DFT results

| crystal | symmetry | case | functional | remark | result | experiment |
|---|---|---|---|---|---|---|
| HfGa | P-6m2 | - | MACE-MPA-0 (machine-learned potential) | without LO-TO splitting | highest zone-center phonon frequency 155 cm⁻¹ | - |
| Ni4GeSi | P-6m2 | - | BLYP | - | calculated band gap 0.00 eV | - |
| Pd4Ni4Ge3Si5 | Pm | on the lattice of Co4Ni4Ge3Si5 | DFT-PBE | - | density of states within about 0.4 eV of the Fermi level 0.265 states/eV per atom | - |
| TlBiSe2 (thallium bismuth selenide) | R-3m | +2% biaxial strain in the (0001) plane | revPBE | - | calculated smallest direct gap 0.368 eV | - |
| ZrTaV2Si4 | Pmmm | - | DFT-PBEsol | - | formation energy -0.36 eV per atom | - |
| InAl2N3 | P3m1 | on the lattice of GaAl2N3 | DFT-PBE | - | lowest optical phonon at the zone centre (negative if imaginary) 90.99 cm⁻¹; mean electronic relative permittivity 5.361 | - |
| Si7C | P-43m | -1.5% biaxial strain in the (001) plane | DFT (LDA) | - | volume 16.6 Å³ per atom | - |
| CsAu3PCl | P3m1 | - | PET-MAD-S 1.6+D3(BJ) (machine-learned potential) | doubtful: it relaxed to a cell whose proportions differ from the given one's by over 8% | volume 28.2 Å³ per atom | - |
| baddeleyite-type TiO2 | P21/c | +1.6% biaxial strain in the (001) plane | hybrid DFT (HSE06) | - | calculated smallest direct gap 3.731 eV | unstrained TiO2 (anatase, I41/amd): smallest direct gap 3.5 eV |
| PbSnO2S | I4mm | - | DFT-PBEsol | - | lattice constant a 3.686 Å; lattice constant c 12.30 Å; density 7.753 g/cm³; mean distance to the nearest neighbour 2.355 Å | - |
| Ca2RuNbO6 | I4/m | - | DFT-PBE | - | volume 12.1 Å³ per atom | - |
| CsLaNb2O7 | P4/mmm | +1.5% uniaxial strain along [001] | DFT-PBEsol | - | mean transverse strain -0.265 % | - |
| wurtzite SiGe | - | -3.6% uniaxial strain along [0001] | DFT-PBEsol | doubtful; without LO-TO splitting | highest zone-center phonon frequency 409 cm⁻¹ | Si0.5Ge0.5 (diamond-type random alloy, Fd-3m): highest zone-centre phonon 490 cm⁻¹ (film, 300 K, Raman scattering) |
| GeSi3O8 | C2 | -2% biaxial strain in the (001) plane | RPBE | - | hole mass (harmonic mean over directions) 2.442 m_e | - |
| CaHfAs2 | R-3m | -1% biaxial strain in the (0001) plane | DFT-PBEsol | - | volume 21.7 Å³ per atom | - |
| NaAuF4 (sodium tetrafluoroaurate) | I4/mcm | +1% biaxial strain in the (110) plane | DFT-PBEsol | - | volume 14.0 Å³ per atom | unstrained NaAuF4 (I4/mcm): volume 13.90 Å³/atom (diffraction) |
| hexagonal GST-147 | - | - | rev-vdW-DF2 | - | lattice constant a 4.307 Å; lattice constant c 23.57 Å; density 6.371 g/cm³; mean distance to the nearest neighbour 3.032 Å | a = 4.21, c = 23.65 Å (hexagonal), density 6.503 g/cm³ (trigonal, calculated from lattice parameters) |
| LaTiPt2 | Fm-3m | - | DFT-PBEsol | not the ground state | density of states within about 0.2 eV of the Fermi level 1.313 states/eV per atom; mean Fermi velocity 3.200 10⁵ m/s; spin polarisation near the Fermi level 38.36 %; largest spin moment on one atom 0.811 μB | - |
| PbO | - | sheet | DFT-PBE | - | lowest optical phonon at the zone centre (negative if imaginary) 75.97 cm⁻¹ | - |
| HfZrS2Se2 | P-3m1 | +3% uniaxial strain along [1-100] | PBE+D3(BJ) | - | energy relative to the unstrained cell 7.460 meV/atom; uniaxial stress, positive in tension 3.490 GPa | - |
| AuCuO4 | Amm2 | - | DFT-PBEsol | - | density 8.217 g/cm³; mean distance to the nearest neighbour 1.940 Å; lattice constant a 4.467 Å; lattice constant b 2.946 Å; lattice constant c 9.966 Å; mean distance from the Au site to its 6 nearest neighbours 2.100 Å | - |
| HfTa2MoC4 | R3m | - | DFT (LDA) | - | density of states within about 0.2 eV of the Fermi level 0.308 states/eV per atom | - |
| Sn4SSe3 | Pm | -1% uniaxial strain along [001] | rev-vdW-DF2 | - | lattice constant a 4.468 Å; lattice constant b 4.150 Å; lattice constant c 11.47 Å; density 5.808 g/cm³; mean distance to the nearest neighbour 2.737 Å; shortest distance from Sn to its first shell of neighbours 2.634 Å | - |
| Ta3WO8 | Cmmm | - | DFT (r2SCAN) | - | volume 11.6 Å³ per atom | - |